Computed values

formula	space group	method	modulus of rigidity (G) [GPa]	Young's modulus [GPa]	measured
thallous chloride (TlCl)	Pm3̄m	r²SCAN+rVV10	13	35	shear modulus 9.43 GPa (CsCl type, 298 K, Hill average from single-crystal constants, ultrasonic pulse), Young's modulus 25 GPa
Cu₂SrSb₂	P4/nmm	r²SCAN+rVV10	22	59	-
TlYb₃	Pm3̄m	DFT-r2SCAN	21.5	53	-
NiNbSe2	P63/mmc	DFT-PBE	51	134	-
cubic perovskite cesium strontium chloride	-	DFT-r2SCAN	12	30	-
Pt₂Sr	P6/mmm	DFT-PBE	34.9	92	-
CoLaC₂	Amm2	DFT-r2SCAN	80	204	-
rubidium tetrafluoroborate (RbBF₄)	Pnma	r²SCAN+rVV10	8	22	-
NbBe3	R-3m	DFT-PBE	127.1	299	-
Ir₂RhB₃	P6₃/mmc	DFT-r2SCAN	123	327	-
Ni3GaAl	R-3m	DFT-r2SCAN	47	130	-
chromium niobate (CrNbO₄)	Imma	r²SCAN+U	110	273	CrNbO4 (alloy, P42/mnm): shear modulus 100 GPa, Young's modulus 253 GPa